Calculated properties

compound & symmetry & case & functional & remark & result & observed \\
\hline
WSSe & - & sheet & GFN1-xTB (tight binding) & - & theoretical energy band gap 2.12 eV & - \\
LaRh$_{3}$ intermetallic & R$\bar{3}$m & uniaxial strain ε = +1% along [11$\bar{2}$0] & PET-OMat-S (machine-learned potential) & - & strain energy per atom 0.624 meV per atom; tension-positive uniaxial stress 1.125 GPa & - \\
polar orthorhombic hafnium(IV) oxide & Pca2$_{1}$ & - & DFT-PBEsol & - & ΔH$_{f}$ -3.55 eV per atom & HfO2 (phase not stated): formation enthalpy -271.1 kcal/mol (298 K) \\
cubic Ag2O & Pn-3m & - & HSE06+D3(BJ) & - & theoretical lowest direct band-gap energy E$_{dir}$ 1.176 eV & band gap 1.35 eV (approximate) \\
anti-NiAs-type niobium(III) nitride & - & - & PBE+rVV10L & - & average DOS within approximately ±0.2 eV of the Fermi level 0.211 states/eV per atom; mean Fermi speed 4.357 10⁵ m/s; total energy with respect to the WC structure type 37.08 meV per atom & - \\
Sr$_{2}$Co$_{6}$As$_{5}$ (strontium cobalt arsenide) & I4/mmm & - & DFT-PBE & - & cell volume per atom 17.1 Å³/atom & - \\
AgO$_{4}$I & I$\bar{4}$2m & biaxial ε$_{∥}$ = -1%, (001) plane & vdW-DF & without LO-TO splitting & ω$_{max}$(Γ) 649 1/cm & - \\
ordered Mg$_{0.5}$Zn$_{0.5}$O & Pmmn & uniaxial strain ε = +2.4% along [001] & PET-OMAD-S (machine-learned potential) & - & strain energy per atom 4.112 meV per atom; tension-positive uniaxial stress 5.591 GPa & - \\
BiVSe$_{4}$ (bismuth vanadium selenide) & P$\bar{6}$m2 & biaxial ε$_{∥}$ = +0.5%, (0001) plane & PBE+D3(BJ) & - & lattice parameter a 3.518 Å; c 12.94 Å; theoretical density 6.893 g/cm³; mean nearest-neighbor separation 2.716 Å; minimum first-shell distance around Se 2.545 Å; longest Se bond length in the first coordination shell 2.887 Å & - \\
MoFeB (molybdenum iron boride) & Fmmm & biaxially strained by +3% in the (001) plane, cell otherwise fixed & SevenNet-0 (machine-learned potential) & - & strain energy per atom 22.58 meV per atom; mean in-plane stress (negative in compression) 10.31 GPa & - \\
HfPtSi (hafnium platinum silicide) & F$\bar{4}$3m & - & DFT-r2SCAN & - & theoretical energy band gap 1.47 eV & - \\
MnCoNi2 & F-43m & - & DFT-PBEsol & - & cell volume per atom 10.9 Å³/atom & - \\
RbCuTiN$_{2}$ (rubidium copper titanium nitride) & P$\bar{4}$m2 & biaxial ε$_{∥}$ = +0.8%, (110) plane & DFT-PBEsol & - & lattice parameter a 3.578 Å; c 6.483 Å; theoretical density 4.499 g/cm³; mean nearest-neighbor separation 2.197 Å; minimum first-shell distance around Ti 2.015 Å; longest Ti bond length in the first coordination shell 2.015 Å & - \\
AlAg intermetallic & C2/m & biaxial ε$_{∥}$ = +0.5%, (100) plane & PBE+D4 & - & average DOS within approximately ±0.2 eV of the Fermi level 0.355 states/eV per atom; mean Fermi speed 9.472 10⁵ m/s; strain energy per atom 0.309 meV per atom; mean in-plane stress (negative in compression) 0.517 GPa & - \\
MgCdZnTe$_{3}$ (magnesium cadmium zinc telluride) & P3m1 & - & PET-OMAD-S (machine-learned potential) & - & cell volume per atom 31.8 Å³/atom & - \\
Ba$_{2}$TiSnO$_{6}$ (barium titanium tin oxide) & P4/mmm & uniaxial strain ε = +4.5% along [110] & LAK & doubtful & conduction-band effective mass 0.82 m0 & - \\
GeSi$_{2}$O$_{6}$ & C222 & - & DFT (LDA) & doubtful & hole effective mass (harmonic mean over directions) 3.061 m0 & - \\
SnSi3C4 & P-43m & +1% biaxial strain in the (111) plane, other dimensions held & GW (G0W0 from PBE) & - & theoretical energy band gap 2.40 eV & - \\
WVC$_{2}$ (tungsten vanadium carbide) & Pmm2 & biaxial ε$_{∥}$ = -0.75%, (100) plane & revPBE & - & average DOS within approximately ±0.2 eV of the Fermi level 0.751 states/eV per atom; mean Fermi speed 2.928 10⁵ m/s; strain energy per atom 2.305 meV per atom; mean in-plane stress (negative in compression) -5.095 GPa & - \\
ordered Sc$_{0.5}$Ga$_{0.375}$Al$_{0.125}$N & P$\bar{4}$ & - & PET-MAD-S 1.6 (machine-learned potential) & - & ΔH$_{f}$ -1.35 eV per atom & - \\
tetragonal barium metatitanate & P4mm & - & DFT-PBE & - & frequency of the lowest Γ-point optical mode (negative values denote imaginary frequencies) -129.8 1/cm; average high-frequency dielectric constant 5.801; mean long-wavelength refractive index 2.409; birefringence Δn (n$_{e}$ − n$_{o}$) -0.215 & electronic permittivity 5.8 (from n squared), refractive index 2.4 (average index), size of the birefringence 0.064 (single crystal, at 600 nm) \\
ilmenite (TiFeO$_{3}$) & - & biaxial ε$_{∥}$ = -2.4%, (0001) plane & MACE-MPA-0 (machine-learned potential) & - & cell volume per atom 10.8 Å³/atom & unstrained TiFeO3 (R-3): volume 10.53 Å³/atom (diffraction) \\
ordered InP$_{0.5}$Sb$_{0.5}$ & R3m & P = 1 GPa & DFT-PBEsol & - & lattice parameter a 4.339 Å; c 21.39 Å; theoretical density 5.461 g/cm³; mean nearest-neighbor separation 2.598 Å; minimum first-shell distance around In 2.527 Å; longest In bond length in the first coordination shell 2.791 Å & - \\
ordered W$_{0.5}$Mo$_{0.5}$S$_{0.75}$Se$_{1.25}$ & Cm & biaxial ε$_{∥}$ = +1%, (100) plane & PBE+D3(BJ) & doubtful & conduction-band effective mass 0.57 m0 & - \\